DFT results

Crystal  Space group  Case  Method  Calculated band gap [eV]  experiment
rhombohedral CuZnAsBr  R3m  -  PBE+D3(BJ)  0.00  -
monoclinic ordered Mg0.5Cd0.5ClBr  Cm  two-dimensional crystal, 3 layers  HSE06 hybrid DFT  4.72  -
2H-WS2  P63/mmc  two-dimensional crystal, 3 layers  rev-vdW-DF2  1.21  WS2 (single layer 1H, P63/mmc): band gap 2.4 eV (monolayer, film)
rhombohedral AgGaNBr  R3m  (11-20) surface, 10.0 Å film  HSE06 hybrid DFT  1.58  -
Li2NbBiO6  R-3  (11-20) surface, 5.2 Å film  DFT-LDA  1.10  -
Cd2ZnS2Se  Imm2  (100) surface, 4.1 Å film  PBEsol+D3(BJ)  2.16  -
tetragonal CaSc2CO2  I4/mmm  (100) surface, 5.9 Å film  r2SCAN meta-GGA  0.00  -
rhombohedral ordered AlP0.5As0.5  R3m  -  DFT-LDA  1.24  -
GeO2  -  (100) slab, about 11 Å thick  DFT (PBEsol)  2.07  -
BiSbTe2Se  R3m  sheet, 3 layers  DFT-LDA  0.22  -
TaGe2  -  (0001) slab, about 11 Å thick, with Al for the outermost Ge  DFT (PBEsol)  0.00  -
monoclinic Ga2O3  -  (100) surface, 11.8 Å film  DFT-LDA  2.36  bulk Ga2O3 (β, C2/m): optical gap 4.7 eV (single crystal, (100) face, UV transmission)
CsCl-type RuSi  Pm-3m  (110) surface, 12.3 Å film  optB88-vdW  0.00  bulk RuSi (P213): band gap 0.26 eV (electrical transport)
Cu3Au-type Cu3Pt  -  (111) surface, 4.2 Å film  DFT (PBE)  0.00  bulk Cu3Pt (ordered L1_2, Pm-3m): band gap 0 eV (metallic, no gap)
rhombohedral K4ZnP2  R-3m  (11-20) surface, 13.9 Å film  HSE06@PBE  1.13  -
vacancy-ordered double perovskite Cs2PtI6  -  (111) surface, 13.0 Å film  DFT (PBE)  0.80  bulk Cs2PtI6 (Fm-3m): optical gap 1.3 eV (powder, UV-vis-NIR with integrating sphere)
monoclinic Pd3Ir2PtGe3  Pm  -  DFT (PBE)  0.00  -
KSbO3  R-3  -  HSE06 hybrid DFT  4.23  -
orthorhombic TaNbO5  Pmc21  -  HSE06 hybrid DFT  3.22  -
orthorhombic ordered Mg0.5Zn0.5O  Pmmn  (010) surface, 8.5 Å film  PBE+D3(BJ)  2.31  Mg0.5Zn0.5O (alloy): band gap 4.5 eV (film)
trigonal ordered In0.5Ga0.5N  P3m1  (11-20) surface, 5.0 Å film  DFT (PBEsol)  0.63  In0.5Ga0.5N (alloy, wurtzite, P63mc): band gap 1.75 eV (film, 295 K, optical absorption)
PtCuAl4  I422  -  DFT-LDA  0.00  -
orthorhombic ordered Ca0.5Ba0.5HfO3  Amm2  -  PBE0@PBE  6.27  -
wurtzite ZnTe  P63mc  (10-10) surface, 11.1 Å film  HSE06@PBE  2.56  ZnTe (P63mc): band gap 2.3 eV (nanostructure, micro-photoluminescence of single nanowires at room temperature)